With DFT-PBEsol, we obtain for a (001)-oriented AuAg₂Sn₄ surface (space group C2/m) (11.0 Å thick) a workfunction of 4.2 eV.
With hybrid DFT (HSE06), we obtain for Ca6SnSiNF (space group F-43m) a computed band gap Eg of 0.7 eV.
Calculations on a (112̄0)-oriented BaMnP₂S₈ surface (space group P3̄) (8.7 Å thick) with DFT-PBEsol yield a surface energy γ of 0.5 J m-2.
Calculations on Rb2SrCr2O8 (space group R-3m) with DFT-PBEsol yield a Hill shear modulus of 14.96 GPa, a polycrystalline Young's modulus (Hill) of 39.90 GPa, a c11 of 54.98 GPa, a c12 of 35.22 GPa, a c13 of 25.88 GPa and a c33 of 76.10 GPa.
With r2SCAN+rVV10, we obtain for the point defect Pb_{Ag} in Ba₂AgO₃ (space group Immm) (x_Pb = 20%) a near-Fermi-level density of states (DOS, window half-width ≈ 0.4 eV) of 0.122 states/eV per atom.
Calculations on Nb₂VS₆ (space group P3̄1m) with MACE-MPA-0 (machine-learned potential) (remark: doubtful: it includes the strain energy of another functional's geometry) yield a mixing energy relative to VS₂ and NbS₂ in the P3̄m1 structure of 3.878 meV/atom.
With DFT-PBEsol, we obtain for the point defect As_{P}⁰ in Ca₂MgPAs (space group Cmc2₁) (supercell size: 30 atoms) a computed largest spacing between adjacent energy levels near the Fermi level of 1.237 eV and a computed energy of the lowest unoccupied state relative to the highest occupied state of 1.237 eV.
In experiments on undoped Na2Ga2GeS6 (orthorhombic, Fdd2), the band gap is 3.1 eV. Calculations on the point defect V_{Ga}⁰ in Na₂Ga₂GeS₆ (space group Fdd2) (supercell size: 44 atoms) with hybrid DFT (HSE06) yield a computed largest spacing between adjacent energy levels near the Fermi level of 1.677 eV, a computed energy of the lowest unoccupied state relative to the highest occupied state of 1.677 eV, a M_tot per cell of 1 μB and a largest atomic spin magnetic moment of 0.371 μB.
With hybrid DFT (HSE06), we obtain for the point defect Sn_{Mg} (11-fold site) in Mg₄Ag₂Cu (space group R3̄m) (1 out of 16) an energy of substitution of -0.2 eV.
Calculations on the (110) surface of RuNi4Ga5 (space group P4/mmm) (8.3 Å film) with DFT-PBEsol yield a workfunction of 4.8 eV.
With DFT-PBEsol, we obtain for Mn₂Pd₆Sn (space group P1̄) a near-Fermi-level density of states (DOS, window half-width ≈ 0.4 eV) of 0.558 states/eV per atom and a largest atomic spin magnetic moment of 3.797 μB.
Calculations on the (010) surface of Ru2CoNiGe4 (space group Cm) (7.5 Å film) with hybrid DFT (HSE06) yield a near-Fermi-level density of states (DOS, window half-width ≈ 0.2 eV) of 0.318 states/eV per atom.
With DFT-PBEsol, we obtain for Cs substituting for Rb (site 1 of 3) in Rb3KAu2Sb2 (space group Pm) (1 in 12) an energy of substitution of -0.1 eV.
With r2SCAN+D3(BJ)-ATM+SOC, we obtain for Mo₂ReS₅Te (space group Cm) (remark: doubtful: it includes the strain energy of another functional's geometry) a formation enthalpy of -0.7 eV/atom.
Calculations on Cd₃Zn₃S₂Te₄ (space group Pm) with Stillinger-Weber (force field) yield a compression modulus of 58 GPa.
With hybrid DFT (HSE06), we obtain for the point defect N_{O} (site 1 of 3) in Ga₂Al₃O₈ (space group C2/m) (1 out of 16) (remark: doubtful: this method may have relaxed the cell to another structure than the given one) a near-Fermi-level density of states (DOS, window half-width ≈ 0.4 eV) of 0.090 states/eV per atom.
Calculations on ordered In₀.₂₅Ga₀.₇₅P₀.₈₇₅As₀.₁₂₅ (space group Cm) with DFT (r2SCAN) yield a unit-cell edge length a of 13.71 Å, a lattice parameter b of 7.902 Å and a cell length c of 7.911 Å.
With DFT (r2SCAN), we obtain for a (100)-oriented TaNiGa surface (space group I4mm) (11.4 Å thick) a near-Fermi-level density of states (DOS, window half-width ≈ 0.2 eV) of 0.713 states/eV per atom.
Calculations on ordered AlTe₀.₂₅Se₀.₂₅S₀.₅ (space group Cm) with r2SCAN+D3(BJ) (remark: doubtful) yield a hole conductivity effective mass (directional harmonic mean) of 0.435 m0.
In the lab, MgSe (Fm-3m) shows a bulk modulus of 62.8 GPa (powder, energy-dispersive X-ray diffraction under pressure). Calculations on rock-salt MgSe (space group Fm-3m) with vdW-DF-cx yield a compression modulus of 61 GPa.
With hybrid DFT (HSE06), we obtain for the point defect V_{W}⁰ in HfWRuC (space group P6̄m2) (supercell size: 32 atoms) a near-Fermi-level density of states (DOS, window half-width ≈ 0.4 eV) of 0.449 states/eV per atom.
With PET-MAD-S 1.6 (machine-learned potential), we obtain for a (110) slab of SnTe₂ (tin ditelluride) (space group Pa3̄) (5.3 Å thick) a surface energy γ of 0.2 J m-2.
With DFT (r2SCAN), we obtain for a (010)-oriented In₅Al surface (space group Cmmm) (13.2 Å thick) (remark: doubtful) a near-Fermi-level density of states (DOS, window half-width ≈ 0.2 eV) of 0.419 states/eV per atom.
Calculations on a neutral C interstitial in Pd7Au6Sn3 (space group P4/mmm) (32-atom cell, from the pure elements) with DFT (r2SCAN) (remark: doubtful: the cell's symmetry or starting geometry may have kept it from a lower structure) yield a formation energy of 4.3 eV.